| compound | space group | case | theory | remark | result | experiment |
|---|---|---|---|---|---|---|
| orthorhombic MgSn<sub>7</sub>O<sub>8</sub> | Amm2 | - | rev-vdW-DF2 | - | electron effective mass m* 0.46 mₑ | - |
| hexagonal NbAu<sub>2</sub> | P6/mmm | - | MACE-MPA-0 (machine-learned potential) | - | average volume per atom 17.5 Å³/atom | volume 16.69 Å³/atom (diffraction) |
| Rb2Pt3S4 | Fmmm | (110) surface, 8.3 Å film | HSE06 | - | work function 4.40 eV | - |
| stishovite (silicon dioxide) | P4<sub>2</sub>/mnm | (100) face, 10.5 Å thick film | revTPSS | doubtful: it includes the strain energy of another functional's geometry | surface energy γ 1.28 J m⁻² | SiO2 (amorphous): mean surface energy 0.27 J/m² (surface enthalpy) |